Relaxed structures from a DFT study of Gd on Al's site in AlP (F-43m)

They can include metastable forms and reference structures, such as a clean host or a free molecule. Learned potentials proposed many of the starting structures, and made any amorphous part.

A periodic cell (Al26GdP27), relaxed in r2SCAN with forces of up to 0.13 eV/Å left:
54
Lattice="-8.2175 0 8.2175 0 8.2175 8.2175 -8.2175 8.2175 0" pbc="T T T"
P -4.122 4.124 4.096
P -6.87 6.855 4.089
P -9.604 9.599 4.094
Al -2.751 2.751 5.466
Al -5.493 5.492 5.464
Al -8.236 8.223 5.464
Al -2.761 8.22 5.459
Al -5.488 10.945 5.472
P -6.852 4.122 6.834
P -4.12 6.85 6.843
P -9.598 6.855 6.838
P -12.339 9.6 6.83
P -6.867 9.589 6.842
P -9.599 12.348 6.837
Al -5.479 2.756 8.202
Al -2.808 5.428 8.216
Al -8.228 5.48 8.207
Al -10.971 8.223 8.2
Al -5.49 8.22 8.212
Al -8.232 10.965 8.205
Al -2.749 10.961 8.219
Gd -8.184 16.253 8.254
P -9.602 4.123 9.584
P -12.345 6.856 9.567
P -6.86 6.853 9.576
P -9.595 9.589 9.569
P -4.125 9.597 9.584
P -12.356 12.298 9.584
P -6.865 12.347 9.571
P -14.952 9.72 9.699
P -9.808 14.87 9.784
Al -10.971 5.492 10.944
Al -5.494 5.471 10.941
Al -8.224 8.221 10.947
Al -10.964 10.946 10.948
Al -5.493 10.97 10.945
Al -8.232 2.757 10.956
Al -13.674 8.23 10.979
Al -2.796 8.228 10.989
Al -8.244 13.637 11.01
P -9.593 6.852 12.317
P -12.324 9.589 12.329
P -6.853 9.597 12.314
P -15.069 12.299 12.298
P -12.338 15.055 12.317
P -9.602 12.289 12.351
Al -8.219 5.429 13.628
Al -5.447 8.228 13.642
Al -8.22 10.959 13.691
Al -10.961 13.689 13.692
P -14.869 14.87 14.847
P -9.684 9.681 14.974
P -12.305 12.289 15.052
Al -13.644 13.638 16.411

A periodic cell (Al26GdP27, charge +2), relaxed in r2SCAN with forces of up to 0.21 eV/Å left:
54
Lattice="-8.2175 0 8.2175 0 8.2175 8.2175 -8.2175 8.2175 0" pbc="T T T"
Al -0.009 2.641 2.646
Al -5.522 2.937 2.696
Al -5.494 8.195 2.724
Al -2.891 0.293 2.869
Al -8.289 5.462 2.944
P -4.118 4.223 4.1
P -6.885 6.887 4.155
P -9.602 9.697 4.194
Al -5.342 0.282 5.325
Al -2.712 2.942 5.507
Al -10.903 5.421 5.531
Al -5.523 5.496 5.509
Al -2.744 8.204 5.476
Al -8.247 8.257 5.517
Al -5.469 10.915 5.454
P -12.239 9.693 6.832
P -6.869 4.077 6.85
P -9.581 6.849 6.854
P -4.171 6.891 6.866
P -6.887 9.658 6.864
P -9.527 12.586 6.91
Al -5.571 2.638 8.206
Al -8.225 5.449 8.21
Al -13.498 5.464 8.151
Al -10.916 8.256 8.191
Al -5.537 8.258 8.225
Al -2.665 10.861 8.207
Al -8.228 11.06 8.209
Gd -8.228 15.506 8.215
Al -2.964 5.462 8.274
P -15.141 9.413 9.51
P -6.926 12.578 9.513
P -9.586 4.078 9.567
P -12.28 6.888 9.552
P -6.87 6.852 9.565
P -9.569 9.656 9.553
P -4.214 9.698 9.578
P -12.422 12.202 9.598
P -10.094 14.893 10.077
Al -5.548 5.423 10.886
Al -10.926 5.497 10.913
Al -8.208 8.256 10.901
Al -10.981 10.913 10.97
P -6.851 9.693 12.224
P -15.055 12.208 12.232
P -9.57 6.892 12.268
P -12.339 9.537 12.316
P -12.327 14.943 12.311
P -9.61 12.206 12.405
Al -8.161 5.465 13.475
Al -8.225 10.853 13.775
P -14.586 14.898 14.569
P -12.253 12.212 15.041
P -9.53 9.411 15.129

A periodic cell (Al26GdP27, charge -2), relaxed in r2SCAN:
54
Lattice="-8.2175 0 8.2175 0 8.2175 8.2175 -8.2175 8.2175 0" pbc="T T T"
Gd -8.196 8.182 0.024
Al -10.969 8.214 2.757
Al -5.476 8.209 2.751
P -4.11 4.11 4.106
P -6.857 6.857 4.102
P -9.582 9.594 4.103
Al -8.216 2.764 5.471
Al -0.011 5.439 5.451
Al -10.936 5.477 5.499
Al -5.49 5.491 5.479
Al -8.21 8.22 5.486
Al -2.737 8.208 5.471
Al -10.949 10.937 5.484
P -6.836 4.128 6.833
P -4.105 6.852 6.849
P -6.838 9.607 6.834
P -9.587 12.323 6.849
P -9.577 6.868 6.862
P -12.337 9.59 6.854
Al -10.956 2.764 8.217
Al -5.472 2.77 8.215
Al -8.216 5.469 8.218
Al -10.945 8.221 8.228
Al -5.487 8.222 8.206
Al -8.216 10.943 8.217
Al -10.975 13.66 8.209
Al -5.465 13.661 8.222
P -9.6 4.129 9.601
P -12.336 6.857 9.578
P -6.855 6.87 9.573
P -9.595 9.606 9.599
P -4.1 9.593 9.579
P -12.341 12.333 9.583
P -6.85 12.325 9.582
P -14.912 9.766 9.748
P -9.75 14.882 9.753
Al -10.951 5.493 10.949
Al -5.497 5.481 10.938
Al -5.491 10.938 10.947
Al -8.222 2.774 10.973
Al -8.223 8.22 10.951
Al -10.955 10.966 10.967
Al -8.208 13.656 10.982
P -9.583 6.853 12.327
P -12.322 9.576 12.33
P -6.854 9.595 12.33
P -15.067 12.34 12.306
P -12.325 15.067 12.328
P -9.584 12.335 12.35
Al -5.469 8.214 13.677
Al -13.695 10.967 13.687
P -9.72 9.738 14.927
P -14.91 14.884 14.896
P -12.309 12.33 15.071

A periodic cell (Al26GdP27, charge +1, atomic moments summing to 0.6 μB), relaxed in r2SCAN with forces of up to 0.21 eV/Å left:
54
Lattice="-8.2175 0 8.2175 0 8.2175 8.2175 -8.2175 8.2175 0" pbc="T T T"
Al -5.503 2.835 2.717
Al -5.479 8.214 2.739
Al -2.845 0.147 2.824
Al -8.255 5.427 2.869
P -4.12 4.173 4.097
P -6.88 6.871 4.12
P -9.599 9.652 4.137
Al -5.393 0.147 5.375
Al -2.736 2.837 5.48
Al -10.944 5.471 5.493
Al -5.51 5.493 5.485
Al -8.24 8.247 5.487
Al -2.748 8.209 5.472
P -6.869 4.111 6.845
P -9.595 6.867 6.841
P -6.869 9.628 6.846
P -12.296 9.652 6.836
P -4.148 6.87 6.854
P -9.57 12.445 6.865
Al -5.527 2.712 8.204
Al -13.568 5.428 8.183
Al -2.882 5.437 8.228
Al -8.229 5.484 8.207
Al -10.947 8.248 8.197
Al -5.511 8.245 8.217
Al -2.699 10.91 8.211
Al -8.23 11.002 8.206
Gd -8.192 15.826 8.246
P -6.89 12.445 9.547
P -9.592 4.111 9.567
P -12.315 6.872 9.557
P -6.863 6.863 9.572
P -15.064 9.564 9.586
P -9.589 9.629 9.569
P -4.162 9.648 9.579
P -12.394 12.263 9.598
P -9.97 14.843 9.948
Al -8.23 2.711 10.906
Al -10.95 5.494 10.927
Al -5.51 5.475 10.926
Al -8.218 8.244 10.926
Al -10.98 10.937 10.964
P -9.581 6.87 12.29
P -12.331 9.558 12.322
P -6.858 9.647 12.277
P -15.056 12.263 12.259
P -12.335 15.041 12.319
P -9.613 12.253 12.386
Al -8.205 5.437 13.554
Al -13.69 10.937 13.673
Al -8.226 10.908 13.741
P -14.707 14.845 14.686
P -12.27 12.254 15.041
P -9.583 9.523 15.075

A periodic cell (Al26GdP27, charge +2), relaxed in r2SCAN with forces of up to 0.15 eV/Å left:
54
Lattice="-8.2175 0 8.2175 0 8.2175 8.2175 -8.2175 8.2175 0" pbc="T T T"
Al -2.944 5.555 2.719
Al -0.484 2.824 2.803
Al -8.198 5.506 2.768
Al -5.387 8.323 3.013
P -4.218 4.14 4.114
P -6.863 6.917 4.162
P -9.765 9.568 4.218
Al -0.169 5.335 5.32
Al -2.949 2.737 5.534
Al -8.186 2.761 5.52
Al -10.93 5.49 5.474
Al -5.477 5.549 5.531
Al -8.258 8.254 5.526
Al -5.361 10.861 5.525
P -6.833 9.593 6.849
P -9.628 12.247 6.799
P -6.868 4.197 6.891
P -9.658 6.908 6.879
P -4.04 6.886 6.868
P -12.567 9.574 6.947
Al -5.499 13.582 8.148
Al -8.258 5.556 8.23
Al -5.448 8.228 8.219
Al -11.047 8.265 8.237
Al -8.22 10.94 8.205
Al -10.806 13.79 8.186
Al -5.423 3.014 8.31
Gd -15.724 8.281 8.416
P -9.757 4.248 9.549
P -12.562 6.969 9.544
P -6.833 6.864 9.581
P -9.605 9.586 9.566
P -4.104 9.605 9.584
P -6.882 12.331 9.575
P -12.117 12.43 9.581
P -9.499 15.135 9.622
P -14.796 10.325 10.318
Al -5.372 5.524 10.856
Al -8.221 8.222 10.922
Al -2.753 8.204 10.924
Al -5.516 10.948 10.935
Al -10.845 10.993 10.989
P -14.836 11.969 11.973
P -9.623 6.818 12.232
P -6.889 9.599 12.307
P -12.297 15.063 12.308
P -12.095 9.59 12.443
P -9.515 12.363 12.371
Al -5.524 8.175 13.583
Al -10.77 8.2 13.812
P -15.001 14.731 14.72
P -12.271 12.305 15.047
P -9.422 9.595 15.176
Al -10.932 10.913 16.408

A periodic cell (Al63GdP64), relaxed in r2SCAN:
128
Lattice="-10.9567 0 10.9567 0 10.9567 10.9567 -10.9567 10.9567 0" pbc="T T T"
Al -5.471 5.465 0.01
Al -5.479 2.735 2.743
Al -8.218 5.476 2.74
Al -2.737 5.477 2.741
Al -5.477 8.215 2.738
Al -10.953 13.731 2.781
P -4.109 4.109 4.11
P -6.849 6.848 4.109
P -9.589 9.583 4.105
P -12.328 12.323 4.11
Al -8.214 2.735 5.48
Al -10.947 5.465 5.487
Al -5.478 5.479 5.479
Al -0.006 5.468 5.476
Al -13.695 8.205 5.49
Al -8.219 8.215 5.479
Al -2.736 8.214 5.48
Al -5.475 10.942 5.483
Al -16.434 10.955 5.48
Al -10.958 10.95 5.479
Al -13.697 13.693 5.48
Al -8.215 13.686 5.487
P -6.847 4.11 6.848
P -4.107 6.848 6.85
P -9.583 6.846 6.852
P -12.324 9.582 6.851
P -6.85 9.58 6.852
P -15.063 12.326 6.85
P -9.59 12.318 6.851
P -12.33 15.06 6.852
Al -13.692 5.472 8.222
Al -8.216 5.477 8.22
Al -16.423 8.205 8.219
Al -10.955 8.212 8.222
Al -5.478 8.214 8.221
Al -13.695 10.951 8.219
Al -8.217 10.951 8.221
Al -2.772 10.956 8.185
Al -16.433 13.694 8.216
Al -10.957 13.69 8.219
Al -5.48 13.684 8.222
Al -13.695 16.433 8.219
Al -8.214 16.417 8.219
P -9.584 4.105 9.588
P -12.323 6.842 9.591
P -6.848 6.847 9.587
P -15.063 9.582 9.59
P -9.587 9.584 9.59
P -4.104 9.581 9.592
P -17.803 12.323 9.586
P -12.326 12.322 9.588
P -6.847 12.318 9.594
P -15.062 15.06 9.584
P -9.59 15.06 9.593
P -12.325 17.806 9.589
Al -10.954 5.473 10.96
Al -5.481 5.468 10.951
Al -13.692 8.212 10.959
Al -8.217 8.213 10.959
Al -5.476 10.948 10.963
Al -16.434 10.95 10.956
Al -10.956 10.953 10.958
Al -19.133 13.731 10.96
Al -13.694 13.69 10.957
Al -8.216 13.69 10.96
Al -2.773 13.725 10.959
Al -10.956 16.433 10.959
Al -13.746 19.117 10.967
Gd -10.94 21.841 10.974
P -12.326 4.105 12.33
P -15.062 6.846 12.331
P -9.585 6.843 12.329
P -17.808 9.583 12.325
P -12.324 9.584 12.327
P -6.847 9.581 12.329
P -15.063 12.318 12.324
P -9.585 12.322 12.329
P -4.108 12.322 12.332
P -17.78 15.079 12.335
P -12.321 15.06 12.325
P -6.85 15.06 12.333
P -15.094 17.765 12.336
P -9.587 17.808 12.327
P -20.392 12.48 12.478
P -12.508 20.364 12.509
Al -10.954 8.213 13.697
Al -19.132 10.96 13.739
Al -13.692 10.951 13.697
Al -8.217 10.951 13.698
Al -16.427 13.686 13.699
Al -10.954 13.69 13.698
Al -19.172 16.432 13.699
Al -13.695 16.417 13.7
Al -16.442 19.162 13.7
Al -13.746 21.906 13.749
Al -10.966 19.116 13.751
P -12.327 6.847 15.066
P -15.062 9.58 15.065
P -9.585 9.581 15.067
P -17.778 12.325 15.093
P -12.32 12.318 15.067
P -6.849 12.324 15.066
P -20.536 15.079 15.091
P -15.062 15.053 15.07
P -9.581 15.059 15.065
P -17.8 17.791 15.071
P -12.332 17.763 15.1
P -15.091 20.527 15.096
Al -10.951 10.948 16.438
Al -13.692 13.684 16.435
Al -16.431 16.42 16.439
Al -19.17 19.162 16.429
P -12.322 9.581 17.81
P -15.084 12.322 17.788
P -9.583 12.322 17.807
P -17.802 15.053 17.809
P -12.329 15.076 17.788
P -20.534 17.765 17.777
P -15.063 17.791 17.807
P -17.775 20.527 17.78
Al -10.956 13.725 19.142
Al -21.903 19.117 19.125
Al -19.121 21.906 19.126
P -12.462 12.464 20.41
P -20.361 20.364 20.364
P -15.083 15.076 20.542
P -17.77 17.764 20.538
Al -19.119 19.116 21.905

A periodic cell (Al63GdP64, charge +2), relaxed in r2SCAN with forces of up to 0.11 eV/Å left:
128
Lattice="-10.9567 0 10.9567 0 10.9567 10.9567 -10.9567 10.9567 0" pbc="T T T"
Al -5.486 2.793 2.745
Al -8.215 5.522 2.743
Al -2.83 0.096 2.829
Al -10.957 8.187 2.837
P -4.109 4.154 4.109
P -6.847 6.886 4.11
P -9.59 9.619 4.12
P -12.33 12.372 4.128
Al -5.479 0.075 5.481
Al -8.214 2.794 5.474
Al -2.743 2.794 5.486
Al -10.943 5.488 5.511
Al -5.478 5.517 5.48
Al -8.214 8.245 5.487
Al -13.693 8.26 5.505
Al -10.959 10.995 5.488
P -4.109 6.888 6.848
P -6.849 4.154 6.85
P -9.588 6.881 6.856
P -12.325 9.627 6.858
P -6.851 9.618 6.852
P -15.063 12.375 6.852
P -9.586 12.361 6.851
P -12.326 15.107 6.856
Al -8.129 0.099 8.13
Al -10.953 2.778 8.22
Al -5.471 2.795 8.216
Al -13.682 5.51 8.232
Al -8.221 5.514 8.222
Al -2.741 5.522 8.216
Al -5.486 8.246 8.217
Al -16.411 8.26 8.222
Al -10.956 8.254 8.223
Al -13.695 11.003 8.22
Al -8.219 10.991 8.22
Al -10.956 13.735 8.218
P -9.588 4.141 9.589
P -12.322 6.882 9.593
P -6.855 6.881 9.59
P -15.057 9.626 9.59
P -9.59 9.621 9.59
P -4.12 9.62 9.59
P -17.786 12.374 9.586
P -12.324 12.367 9.59
P -6.851 12.362 9.587
P -15.058 15.108 9.589
P -9.588 15.105 9.59
P -12.32 17.862 9.594
Al -5.508 5.488 10.944
Al -13.697 2.778 10.964
Al -8.217 2.78 10.953
Al -16.404 5.486 10.972
Al -10.957 5.511 10.958
Al -19.077 8.187 10.958
Al -2.835 8.189 10.957
Al -13.691 8.254 10.959
Al -8.223 8.254 10.956
Al -16.427 10.995 10.956
Al -10.957 10.996 10.958
Al -5.488 10.995 10.961
Al -13.696 13.735 10.958
Al -8.217 13.735 10.958
Al -10.957 16.474 10.958
Gd -10.952 21.568 10.961
P -12.326 4.141 12.327
P -15.059 6.88 12.325
P -9.593 6.882 12.322
P -17.795 9.618 12.325
P -12.325 9.622 12.325
P -6.858 9.626 12.326
P -15.063 12.362 12.328
P -9.589 12.366 12.325
P -4.129 12.373 12.33
P -17.812 15.087 12.33
P -12.326 15.105 12.327
P -6.855 15.107 12.327
P -9.593 17.861 12.321
P -20.486 12.407 12.383
P -15.124 17.78 12.356
P -12.638 20.332 12.639
Al -10.961 2.779 13.697
Al -13.693 5.514 13.694
Al -8.232 5.51 13.682
Al -16.426 8.245 13.699
Al -10.958 8.254 13.692
Al -5.504 8.259 13.694
Al -19.157 10.993 13.714
Al -13.694 10.992 13.696
Al -8.219 11.003 13.696
Al -16.442 13.724 13.696
Al -10.956 13.735 13.698
Al -13.707 16.449 13.708
P -12.325 6.88 15.059
P -15.062 9.618 15.063
P -9.589 9.626 15.057
P -17.796 12.346 15.075
P -12.327 12.362 15.064
P -6.851 12.375 15.065
P -20.541 15.086 15.058
P -15.076 15.08 15.077
P -9.588 15.107 15.06
P -17.814 17.821 15.057
P -12.355 17.779 15.126
P -15.111 20.554 15.112
Al -10.97 5.487 16.405
Al -13.697 8.246 16.428
Al -8.221 8.259 16.412
Al -16.434 10.98 16.436
Al -10.954 10.995 16.427
Al -19.175 13.724 16.428
Al -13.695 13.724 16.444
Al -16.436 16.477 16.436
P -20.516 17.778 17.747
P -12.323 9.62 17.796
P -15.073 12.345 17.797
P -9.586 12.373 17.787
P -17.794 15.079 17.795
P -12.329 15.086 17.814
P -15.058 17.822 17.815
P -17.762 20.554 17.762
Al -10.956 8.188 19.079
Al -13.712 10.993 19.16
Al -16.427 13.723 19.176
Al -19.163 16.447 19.164
P -20.231 20.331 20.233
P -12.381 12.404 20.492
P -15.057 15.086 20.542
P -17.746 17.777 20.517

A periodic cell (Al63GdP64, charge +1, atomic moments summing to 0.6 μB), relaxed in r2SCAN:
128
Lattice="-10.9567 0 10.9567 0 10.9567 10.9567 -10.9567 10.9567 0" pbc="T T T"
Al -5.449 5.456 0.01
Al -0.002 2.745 2.748
Al -5.49 2.763 2.742
Al -8.219 5.499 2.737
Al -2.835 0.058 2.833
Al -10.96 8.159 2.833
P -4.111 4.124 4.107
P -6.851 6.863 4.106
P -9.591 9.594 4.117
P -12.331 12.342 4.127
Al -0.01 5.458 5.449
Al -5.479 0.038 5.477
Al -8.214 2.762 5.467
Al -2.744 2.764 5.487
Al -10.946 5.455 5.508
Al -5.48 5.491 5.476
Al -13.697 8.214 5.504
Al -8.22 8.218 5.487
Al -5.477 10.942 5.479
Al -10.965 10.96 5.49
Al -8.22 13.682 5.477
P -6.849 4.124 6.846
P -4.11 6.862 6.846
P -9.589 6.851 6.855
P -12.328 9.59 6.857
P -6.855 9.59 6.852
P -15.062 12.344 6.851
P -9.593 12.329 6.854
P -12.328 15.082 6.856
Al -8.123 0.058 8.121
Al -5.468 2.764 8.212
Al -13.687 5.464 8.226
Al -8.223 5.479 8.221
Al -2.739 5.501 8.216
Al -16.409 8.214 8.216
Al -10.959 8.215 8.226
Al -5.49 8.217 8.217
Al -13.694 10.968 8.219
Al -8.225 10.957 8.223
Al -10.96 13.705 8.219
Al -5.477 13.68 8.22
P -9.587 4.101 9.586
P -12.324 6.84 9.589
P -6.857 6.85 9.587
P -15.056 9.59 9.585
P -9.593 9.589 9.591
P -4.121 9.593 9.588
P -17.785 12.342 9.581
P -12.325 12.337 9.587
P -6.856 12.327 9.591
P -15.056 15.083 9.585
P -9.589 15.078 9.587
P -12.318 17.842 9.594
Al -5.506 5.458 10.945
Al -16.423 10.96 10.948
Al -8.207 2.746 10.953
Al -10.957 5.468 10.956
Al -19.08 8.159 10.954
Al -13.687 8.215 10.954
Al -8.227 8.215 10.957
Al -2.835 8.16 10.956
Al -10.957 10.963 10.955
Al -5.492 10.958 10.963
Al -13.694 13.705 10.953
Al -8.221 13.704 10.957
Al -2.745 13.697 10.959
Al -10.958 16.447 10.955
Gd -10.946 21.567 10.967
P -12.327 4.101 12.325
P -9.59 6.84 12.323
P -15.058 6.851 12.324
P -17.795 9.594 12.322
P -12.322 9.589 12.32
P -6.859 9.588 12.326
P -15.059 12.329 12.32
P -9.59 12.336 12.323
P -4.13 12.341 12.33
P -17.804 15.056 12.329
P -12.326 15.078 12.324
P -6.858 15.081 12.325
P -15.118 17.754 12.348
P -9.598 17.841 12.315
P -20.477 12.386 12.391
P -12.626 20.318 12.621
Al -13.691 5.479 13.69
Al -8.225 5.467 13.688
Al -16.426 8.218 13.693
Al -10.956 8.215 13.685
Al -5.504 8.215 13.697
Al -19.151 10.965 13.718
Al -13.69 10.956 13.688
Al -8.221 10.966 13.692
Al -16.435 13.682 13.693
Al -10.956 13.704 13.692
Al -13.707 16.416 13.707
P -12.326 6.851 15.056
P -15.06 9.59 15.058
P -9.586 9.588 15.054
P -17.789 12.318 15.08
P -12.321 12.327 15.057
P -6.854 12.343 15.059
P -15.07 15.044 15.071
P -20.541 15.056 15.065
P -9.587 15.081 15.055
P -17.808 17.783 15.062
P -12.347 17.752 15.119
P -15.111 20.521 15.11
Al -13.695 8.217 16.423
Al -8.216 8.215 16.408
Al -10.949 10.958 16.421
Al -13.693 13.68 16.436
Al -16.434 16.422 16.435
P -12.325 9.593 17.792
P -15.078 12.316 17.791
P -9.583 12.341 17.783
P -17.799 15.044 17.8
P -12.328 15.051 17.806
P -20.522 17.754 17.751
P -15.061 17.782 17.809
P -17.759 20.521 17.759
Al -10.956 8.16 19.078
Al -13.716 10.963 19.154
Al -10.955 13.696 19.168
Al -19.163 16.416 19.163
P -20.248 20.319 20.245
P -12.385 12.373 20.486
P -15.064 15.052 20.542
P -17.751 17.753 20.523

A periodic cell (Al26GdP27, charge +2), relaxed in HSE06:
54
Lattice="-8.2175 0 8.2175 0 8.2175 8.2175 -8.2175 8.2175 0" pbc="T T T"
Al -0.007 2.636 2.639
Al -5.53 2.945 2.691
Al -5.5 8.216 2.717
Al -2.896 0.323 2.874
Al -8.289 5.458 2.946
P -4.117 4.213 4.101
P -6.877 6.893 4.144
P -9.592 9.705 4.202
Al -5.336 0.312 5.321
Al -2.705 2.946 5.514
Al -10.9 5.414 5.535
Al -5.523 5.495 5.505
Al -8.242 8.25 5.516
Al -2.734 8.218 5.486
Al -5.471 10.912 5.452
P -6.867 4.077 6.848
P -12.231 9.702 6.843
P -9.582 6.848 6.854
P -4.165 6.894 6.857
P -6.883 9.651 6.862
P -9.521 12.584 6.917
Al -13.495 5.461 8.15
Al -5.578 2.634 8.209
Al -8.226 5.446 8.209
Al -10.919 8.249 8.196
Al -5.536 8.251 8.221
Al -2.656 10.854 8.207
Al -8.228 11.05 8.209
Gd -8.226 15.495 8.216
Al -2.962 5.463 8.272
P -15.157 9.406 9.494
P -6.934 12.579 9.504
P -9.587 4.079 9.57
P -6.871 6.848 9.563
P -12.29 6.892 9.561
P -9.572 9.65 9.555
P -4.224 9.707 9.571
P -12.421 12.202 9.591
P -10.117 14.901 10.103
Al -5.552 5.415 10.882
Al -10.93 5.496 10.915
Al -8.212 8.249 10.902
Al -10.983 10.911 10.967
P -6.86 9.7 12.216
P -15.063 12.205 12.232
P -9.578 6.895 12.274
P -12.336 9.536 12.319
P -12.327 14.937 12.31
P -9.607 12.2 12.406
Al -8.164 5.465 13.477
Al -8.227 10.847 13.783
P -14.56 14.905 14.544
P -12.252 12.205 15.045
P -9.512 9.4 15.147

A periodic cell (Al26GdP27), relaxed in HSE06 with forces of up to 0.17 eV/Å left:
54
Lattice="-8.2175 0 8.2175 0 8.2175 8.2175 -8.2175 8.2175 0" pbc="T T T"
Al -0.019 2.76 2.746
P -4.124 4.124 4.094
P -6.862 6.856 4.098
P -9.603 9.594 4.102
Al -2.752 2.752 5.466
Al -5.495 5.483 5.473
Al -8.233 8.219 5.471
Al -5.481 10.948 5.466
P -6.863 4.117 6.839
P -9.604 6.847 6.833
P -4.123 6.857 6.839
P -12.332 9.594 6.833
P -6.856 9.591 6.834
P -9.594 12.337 6.841
Al -5.47 2.761 8.197
Al -2.806 5.432 8.204
Al -8.228 5.485 8.208
Al -10.964 8.22 8.203
Al -5.494 8.218 8.212
Al -8.229 10.952 8.206
Al -2.751 10.959 8.214
Gd -8.195 16.259 8.242
P -9.597 4.117 9.574
P -6.854 6.847 9.582
P -12.337 6.856 9.574
P -9.6 9.592 9.579
P -4.126 9.595 9.578
P -12.348 12.305 9.581
P -6.867 12.34 9.57
P -14.957 9.732 9.693
P -9.807 14.875 9.774
Al -10.962 5.484 10.943
Al -5.488 5.469 10.948
Al -8.225 8.218 10.943
Al -5.494 10.965 10.944
Al -13.683 8.23 10.969
Al -2.795 8.231 10.988
Al -10.97 10.946 10.956
Al -8.236 13.648 11.002
P -9.596 6.857 12.316
P -12.328 9.573 12.327
P -6.859 9.595 12.312
P -15.074 12.305 12.305
P -9.593 12.297 12.338
P -12.334 15.059 12.319
Al -8.229 5.432 13.631
Al -5.447 8.231 13.641
Al -10.97 8.226 13.684
Al -8.225 10.959 13.687
Al -10.965 13.681 13.689
P -14.878 14.877 14.849
P -9.673 9.68 14.983
P -12.316 12.297 15.061
Al -13.652 13.648 16.419

A periodic cell (Al26GdP27, charge +1, net moment 1 μB), relaxed in HSE06:
54
Lattice="-8.2175 0 8.2175 0 8.2175 8.2175 -8.2175 8.2175 0" pbc="T T T"
Al -5.509 2.835 2.715
Al -2.851 0.157 2.83
Al -8.251 5.43 2.868
P -4.123 4.167 4.1
P -6.872 6.878 4.115
P -9.596 9.652 4.145
Al -5.393 0.159 5.375
Al -2.734 2.838 5.488
Al -10.947 5.473 5.495
Al -5.507 5.497 5.484
Al -8.24 8.239 5.49
Al -5.482 10.937 5.464
P -6.864 4.113 6.844
P -9.594 6.859 6.848
P -4.141 6.877 6.849
P -6.872 9.619 6.85
P -12.293 9.654 6.845
P -9.567 12.44 6.873
Al -5.529 2.713 8.208
Al -13.573 5.429 8.192
Al -2.881 5.438 8.227
Al -8.23 5.475 8.212
Al -10.95 8.239 8.202
Al -5.512 8.238 8.22
Al -2.703 10.917 8.215
Al -8.231 10.996 8.21
Gd -8.2 15.844 8.238
P -6.895 12.441 9.547
P -9.597 4.112 9.578
P -12.324 6.878 9.57
P -6.867 6.858 9.575
P -15.078 9.567 9.576
P -9.591 9.62 9.571
P -4.169 9.651 9.576
P -12.392 12.267 9.598
P -9.975 14.85 9.955
Al -8.231 2.71 10.909
Al -10.956 5.497 10.935
Al -5.512 5.474 10.929
Al -8.221 8.238 10.93
Al -13.703 8.236 10.954
Al -10.976 10.938 10.96
P -9.591 6.877 12.301
P -12.334 9.571 12.325
P -6.865 9.65 12.275
P -15.061 12.265 12.264
P -12.339 15.044 12.321
P -9.615 12.259 12.384
Al -8.212 5.437 13.558
Al -10.965 8.23 13.695
Al -8.228 10.916 13.741
P -14.702 14.848 14.683
P -12.276 12.259 15.043
P -9.581 9.54 15.083

A periodic cell (Al26GdP27, charge -2), relaxed in HSE06:
54
Lattice="-8.2175 0 8.2175 0 8.2175 8.2175 -8.2175 8.2175 0" pbc="T T T"
Gd -8.196 8.182 0.024
Al -10.969 8.214 2.757
Al -5.476 8.209 2.751
P -4.11 4.11 4.106
P -6.857 6.857 4.102
P -9.582 9.594 4.103
Al -8.216 2.764 5.471
Al -0.011 5.439 5.451
Al -10.936 5.477 5.499
Al -5.49 5.491 5.479
Al -8.21 8.22 5.486
Al -2.737 8.208 5.471
Al -10.949 10.937 5.484
P -6.836 4.128 6.833
P -4.105 6.852 6.849
P -6.838 9.607 6.834
P -9.587 12.323 6.849
P -9.577 6.868 6.862
P -12.337 9.59 6.854
Al -10.956 2.764 8.217
Al -5.472 2.77 8.215
Al -8.216 5.469 8.218
Al -10.945 8.221 8.228
Al -5.487 8.222 8.206
Al -8.216 10.943 8.217
Al -10.975 13.66 8.209
Al -5.465 13.661 8.222
P -9.6 4.129 9.601
P -12.336 6.857 9.578
P -6.855 6.87 9.573
P -9.595 9.606 9.599
P -4.1 9.593 9.579
P -12.341 12.333 9.583
P -6.85 12.325 9.582
P -14.912 9.766 9.748
P -9.75 14.882 9.753
Al -10.951 5.493 10.949
Al -5.497 5.481 10.938
Al -5.491 10.938 10.947
Al -8.222 2.774 10.973
Al -8.223 8.22 10.951
Al -10.955 10.966 10.967
Al -8.208 13.656 10.982
P -9.583 6.853 12.327
P -12.322 9.576 12.33
P -6.854 9.595 12.33
P -15.067 12.34 12.306
P -12.325 15.067 12.328
P -9.584 12.335 12.35
Al -5.469 8.214 13.677
Al -13.695 10.967 13.687
P -9.72 9.738 14.927
P -14.91 14.884 14.896
P -12.309 12.33 15.071

A periodic cell (Al26GdP27, charge +2), relaxed in DD-RSH-CAM:
54
Lattice="-8.2175 0 8.2175 0 8.2175 8.2175 -8.2175 8.2175 0" pbc="T T T"
Al -0.007 2.637 2.639
Al -5.531 2.945 2.69
Al -5.5 8.218 2.718
Al -2.897 0.324 2.875
Al -8.288 5.457 2.947
P -4.117 4.213 4.101
P -6.877 6.893 4.144
P -9.592 9.705 4.203
Al -5.335 0.313 5.319
Al -2.704 2.946 5.515
Al -10.9 5.414 5.535
Al -5.522 5.496 5.504
Al -8.242 8.249 5.516
Al -2.735 8.22 5.486
Al -5.471 10.913 5.453
P -6.866 4.079 6.847
P -12.231 9.703 6.844
P -9.582 6.848 6.854
P -4.164 6.895 6.856
P -6.883 9.651 6.862
P -9.52 12.584 6.918
Al -13.494 5.46 8.15
Al -5.578 2.635 8.208
Al -8.226 5.446 8.209
Al -10.919 8.249 8.196
Al -5.536 8.25 8.222
Al -2.656 10.854 8.207
Al -8.229 11.049 8.209
Gd -8.225 15.489 8.216
Al -2.963 5.462 8.272
P -15.156 9.409 9.495
P -6.935 12.579 9.503
P -9.588 4.08 9.57
P -6.872 6.848 9.563
P -12.291 6.893 9.561
P -9.572 9.649 9.555
P -4.225 9.708 9.57
P -12.422 12.201 9.591
P -10.123 14.897 10.109
Al -5.552 5.415 10.882
Al -10.931 5.496 10.916
Al -8.212 8.249 10.902
Al -10.982 10.911 10.967
P -6.86 9.701 12.215
P -15.063 12.204 12.231
P -9.579 6.896 12.274
P -12.336 9.537 12.319
P -12.327 14.936 12.31
P -9.607 12.199 12.407
Al -8.164 5.464 13.475
Al -8.227 10.848 13.783
P -14.554 14.901 14.538
P -12.251 12.204 15.045
P -9.513 9.402 15.147
